Calculated properties

[hybrid DFT (HSE06)] chalcopyrite MgSiAs2 (I-42d): calculated band gap = 1.84 eV; vs experimental value: band gap = 1.83 eV
[DFT (PBEsol)] titanium vanadium boride TiVB2 (C2/m), superlattice with a 2 + 2 repeat: volume = 9.6 Å³/atom
[DFT (r2SCAN)] palladium boride Pd2B (I4/mcm): density = 10.55 g/cm³, mean distance to the nearest neighbour = 2.327 Å, lattice constant a = 5.386 Å, lattice constant c = 4.854 Å, mean distance from Pd to its 15 nearest neighbours = 2.727 Å; vs experimental value: Pd2B (orthorhombic, Pnnm): density = 9.93 g/cm³ (theoretical density)
[DFT (PBEsol)] HfTiPd2Ni2Al2 (Pmn21), 2 + 2 superlattice: energy of formation = -0.69 eV/atom
[PET-OMat-S (machine-learned potential)] LaAu4In intermetallic (F-43m): shear modulus (Hill average) = 14.64 GPa, Young's modulus (Hill average) = 41.79 GPa, elastic constant C11 = 104.0 GPa, elastic constant C12 = 90.43 GPa, elastic constant C44 = 24.30 GPa, highest zone-centre vibration of the computed cell = 179.4 cm⁻¹
[DFT (r2SCAN)] Ti2CuAl3 (P-6m2): density of states within about 0.4 eV of the Fermi level = 0.422 states/eV per atom
[hybrid DFT (HSE06)] cubic BAs (F-43m): median energy of the optical transitions = 6.731 eV, hole mass (harmonic mean over directions) = 0.226 m_e
[DFT (PBEsol)] ZrTaV2Ge2 (P4mm): density of states within about 0.4 eV of the Fermi level = 0.501 states/eV per atom
[hybrid DFT (HSE06)] Mg2YSiGe (Cmmm), superlattice with a 1 + 1 repeat (remark: doubtful: it includes the strain energy of another functional's geometry): energy of formation = -0.44 eV/atom
[TASK] SnSeS (Pc), superlattice with a 2 + 2 repeat: mean electron mass = 0.61 m_e
[PET-OMAD-S+D3(BJ) (machine-learned potential)] CsBaSb (P63/mmc): shear modulus (Hill average) = 20.61 GPa, Young's modulus (Hill average) = 48.09 GPa, elastic constant C11 = 50.72 GPa, elastic constant C12 = 14.65 GPa, elastic constant C13 = 8.47 GPa, elastic constant C33 = 51.84 GPa
[MS-PBEl] CoSn2 intermetallic (I4/mcm): calculated band gap = 0.00 eV
[r2SCAN+D3(BJ)] Lu2H2ClI3 (P3m1): hole mass (harmonic mean over directions) = 1.078 m_e
[hybrid DFT (HSE06)] ordered ZnSe0.5S0.5 (P4/nmm), superlattice with a 4 + 4 repeat: calculated band gap = 0.00 eV
[DFT (r2SCAN)] TaMoRhCu5 intermetallic (Cm), superlattice with a 2 + 2 repeat: volume = 13.2 Å³/atom
[vdW-DF-C09] antiperovskite Lu3AlC (Pm-3m): density of states within about 0.4 eV of the Fermi level = 0.417 states/eV per atom
[DFT (PBEsol)] copper nickel zinc germanide CuNiZn2Ge (P2/m), superlattice with a 1 + 1 repeat: elastic Debye temperature = 385.0 K
[DFT (r2SCAN)] ordered CaCuAs0.5Sb0.5 (Pmma): lattice constant a = 8.147 Å, lattice constant b = 4.297 Å, lattice constant c = 7.453 Å, density = 5.142 g/cm³, mean distance to the nearest neighbour = 2.677 Å, mean distance from Ca to its 12 nearest neighbours = 3.212 Å
[hybrid DFT (HSE06)] sodium silver cadmium sulfide NaAgCdS2 (P3m1): volume = 22.1 Å³/atom
[rVV10] yttrium lutetium tantalum sulfide YLuTa2S8 (P2/m), superlattice with a 2 + 2 repeat: energy of formation = -1.48 eV/atom
[DFT (PBEsol)] CrCu3 intermetallic (Pm-3m) (remark: not the ground state; doubtful): net moment = 0.00 μB/atom
[DFT (PBEsol)] Ti2Co4IrPt intermetallic (P4/mmm), superlattice with a 1 + 1 repeat: density = 12.29 g/cm³, mean distance to the nearest neighbour = 2.570 Å, lattice constant a = 3.667 Å, lattice constant c = 7.223 Å, mean distance from Pt to its 12 nearest neighbours = 2.585 Å, mean distance from Ir to its 12 nearest neighbours = 2.575 Å
[DFT (PBEsol)] cadmium nickel tin nitride CdNiSn2N4 (P222_1), superlattice with a 2 + 2 repeat: volume = 14.1 Å³/atom
[DFT (PBEsol)] dysprosium hydride DyH3 (P6_3/mmc): volume = 9.2 Å³/atom
[rev-vdW-DF2] TaMoS3Se (Pmc2_1): energy of formation = -1.02 eV/atom
[mBEEF] CrRu2ZnGa intermetallic (P4/mmm), superlattice with a 1 + 1 repeat: density of states within about 0.4 eV of the Fermi level = 0.550 states/eV per atom, spin polarisation near the Fermi level = 45.04 %, largest spin moment on one atom = 2.310 μB
[DFT (r2SCAN)] FeCo2Zn (Fm-3m): calculated band gap = 0.00 eV
[MACE-MPA-0 (machine-learned potential)] Y4Ru2Zn2BC (Pmma), 2 + 2 superlattice: energy of formation = -0.34 eV/atom
[RPA@r2SCAN] strontium magnesium hydride Sr2MgH6 (P-3m1): energy of formation = -0.53 eV/atom
[DFT (r2SCAN)] ordered TiPdSi0.5Ge0.5 (P2_1/m), superlattice with a 2 + 2 repeat: density = 7.509 g/cm³, mean distance to the nearest neighbour = 2.491 Å, lattice constant a = 6.372 Å, lattice constant b = 3.799 Å, lattice constant c = 7.478 Å, β of the conventional cell = 90.61 °
[SCAN] NaCuMnTeSe (P3m1), superlattice with a 1 + 1 repeat: net moment = 1.00 μB/atom
[DFT-LDA] Ni2GaSiGe2 (P1): density of states within about 0.4 eV of the Fermi level = 0.267 states/eV per atom